Calculated properties

r2SCAN meta-GGA predicts that HfW2Sn (space group P2_1/m, No. 11) has a volume of 19 Å³/atom.

PBEsol+DMFT gives 1T-VTe2 (space group P-3m1, No. 164) a largest lasting moment of a d shell in the paramagnet of 0.953 μB, a largest instantaneous moment of a d shell of 2.121 μB and a mass enhancement of the quasiparticles of 1.917.

DFT (PBEsol) gives B11 TiAg an elastic constant C33 of 165.2 GPa, an elastic constant C44 of 65.94 GPa, a Poisson's ratio (Hill average) of 0.329, a longitudinal speed of sound in a polycrystal of 4.869 km/s, a transverse speed of sound in a polycrystal of 2.456 km/s and an elastic Debye temperature of 321.6 K.

DFT (PBEsol) gives Cs2KRhF6 (space group Fm-3m, No. 225) a volume of 18 Å³/atom.

r2SCAN+SOC gives MgHfPtZn (space group P-42m, No. 111) (remark: doubtful: it includes the strain energy of another functional's geometry) an energy relative to the F-43m order of 29.30 meV/atom.

r2SCAN meta-GGA predicts that MnB4 (space group Immm, No. 71) (+1.5% (001) biaxial strain) has a magnetic moment of 0.1 μB/atom.

r2SCAN meta-GGA gives ordered Hf0.25Ti0.25Zr0.5TaGe (space group P4mm, No. 99) (+2% strain along [100], no Poisson relaxation) a calculated band gap of 0.0 eV.

SCAN+rVV10 predicts that ScPt6Zn (space group P4/mmm, No. 123) has a formation energy of -0.8 eV/atom.

r2SCAN meta-GGA predicts that Mg2Si (space group Pnma, No. 62) (uniaxial strain ∥ [001]: -0.8%) has a lattice constant a of 7.004 Å, a lattice constant b of 4.191 Å, a lattice constant c of 7.916 Å, a density of 2.192 g/cm³, a mean distance to the nearest neighbour of 2.668 Å and a shortest distance from Si to its first shell of neighbours of 2.617 Å. Measurements on unstrained Mg2Si (antifluorite, Fm-3m) find a density of 2 g/cm³.

r2SCAN meta-GGA gives Zr2V2B3 (space group C2/m, No. 12) a shortest distance from V to its first shell of neighbours of 2.098 Å and a longest distance from V to its first shell of neighbours of 2.113 Å.

optB88-vdW gives MgCd3Zn2S6 (space group Cm, No. 8) (remark: doubtful: it includes the strain energy of another functional's geometry) a formation energy of -1.0 eV/atom.

DFT (PBEsol) predicts that PbCoF4 (space group C2/m, No. 12) (remark: doubtful: two programs disagree under PBEsol) has a hole mass (harmonic mean over directions) of 6.975 m_e.

DFT-LDA gives HfTa3CN2 (space group Imm2, No. 44) a density of states within about 0.2 eV of the Fermi level of 0.418 states/eV per atom.

HSE06 hybrid DFT gives LiBa2AuAs2 (space group P-6m2) a calculated band gap of 0.0 eV.

r2SCAN meta-GGA gives RbVBr6 (space group F-43m, No. 216) a median energy of the optical transitions of 1.477 eV.

DFT-LDA predicts that CeLu2In3 (space group P4/mmm) has a magnetic moment of 0.1 μB/atom.

GLLB-SC gives Zn4S2SeTe (space group P3m1) (+2% uniaxial strain along [0001], other dimensions held) a hole mass (harmonic mean over directions) of 0.303 m_e.

PET-MAD-S 1.6+D3(BJ) (machine-learned potential) predicts that Ag2MgSiSeTe3 (space group Cm, No. 8) has a formation energy of -0.4 eV/atom.

HSE06 hybrid DFT gives ordered Zr1.5Ti1.5TaN (space group Fmmm, No. 69) a volume of 16 Å³/atom.

DFT-LDA predicts that NbNi2Sn (space group Fm-3m, No. 225) has a volume of 14 Å³/atom. Experimentally, NbNi2Sn (Fm-3m) has a volume of 14.58 Å³/atom (diffraction).

HSE06+D3(BJ) gives C10H8Br2I2Sb2Pt (space group P-1, No. 2) a calculated band gap of 0.0 eV.

M05-2X gives AuInS2 (space group P4_2/m, No. 84) a calculated smallest direct gap of 6.700 eV.

r2SCAN meta-GGA predicts that Ti4MoGeSi2 (space group Imm2, No. 44) (+2.4% (001) biaxial strain) has a longest distance from Si to its first shell of neighbours of 2.915 Å and a strain normal to the (001) plane of -2.675 %.

OFR2 predicts that Sc2Sb2Se3Te3 (space group Imm2) (remark: doubtful) has a density of states within about 0.2 eV of the Fermi level of 0.489 states/eV per atom.

HSE06 hybrid DFT gives ordered Hg0.25Cd0.75S0.875Se0.125 (space group P3m1, No. 156) (using the Pb2Cd6S7Se cell parameters) a calculated smallest direct gap of 0.992 eV and a median energy of the optical transitions of 5.489 eV.

mBEEF gives Fe2Rh5Cu (space group I4/mmm, No. 139) (remark: doubtful: it includes the strain energy of another functional's geometry) a formation energy of -0.1 eV/atom.

BEEF-vdW predicts that HfTi2Te6 (space group P-31c, No. 163) has a density of states within about 0.4 eV of the Fermi level of 0.514 states/eV per atom and an energy relative to the P-31m order with 67% unlike pairs of -0.283 meV/atom.

vdW-DF-cx predicts that RuGa2 (space group P4/mmm, No. 123) has a density of states within about 0.4 eV of the Fermi level of 0.387 states/eV per atom.

r2SCAN meta-GGA gives Co5Ag3 (space group P3m1, No. 156) (ferromagnetically ordered) a magnetic moment of 1.2 μB/atom.

PET-MAD-S 1.6 (machine-learned potential) gives Y6N5F (space group C2/m) (+2% biaxial strain in the (001) plane, other dimensions held) an energy relative to the unstrained cell of 12.68 meV/atom and a mean in-plane stress, positive in tension of 6.506 GPa.

AM05 predicts that CaMnRuGe2 (space group I-4m2) (spins parallel) has a density of states within about 0.4 eV of the Fermi level of 0.517 states/eV per atom, a spin polarisation near the Fermi level of -10.70 % and a largest spin moment on one atom of 2.674 μB.

rVV10 gives Ta3Zr2CN4 (space group P3m1, No. 156) a volume of 12 Å³/atom.